{"formula": "SnGeTe2", "sg": "R3m", "xc": "r2SCAN+rVV10", "volume per atom [Å3/atom]": 30}
{"formula": "CrMgP2O7", "sg": "C2", "xc": "r2SCAN+U", "volume per atom [Å3/atom]": 11}
{"formula": "Cu2Nb3Hf2", "sg": "I4/mmm", "xc": "r2SCAN meta-GGA", "volume per atom [Å3/atom]": 17}
{"formula": "In2Se3", "sg": "R-3m", "xc": "HSE06+D3", "volume per atom [Å3/atom]": 24, "experiment": "volume = 27.85 Å³/atom (diffraction)"}